DFT results

Compound, Symmetry, System, Theory, Result, experimental value
orthorhombic GaMn2Si, No. 31, spins alternating (100) planes, PBE, D_calc 6.722 g/cm^3; mean distance to the closest neighbouring atom 2.436 Å, -
GaS (gallium(II) sulfide), -, freestanding sheet, PBE, ionisation energy 6.27 eV, -
Zn2NBr, P3m1, -, r²SCAN, calculated lowest direct bandgap 0.433 eV, Zn2NBr (Pna21): band gap 3.28 eV
orthorhombic S4SnV, No. 65, -, PBEsol, average DOS within approximately ±0.2 eV of the Fermi level 0.395 states/eV per atom; degree of spin polarisation around EF 64.12 %; maximum spin magnetic moment on a single atom 1.099 μB, -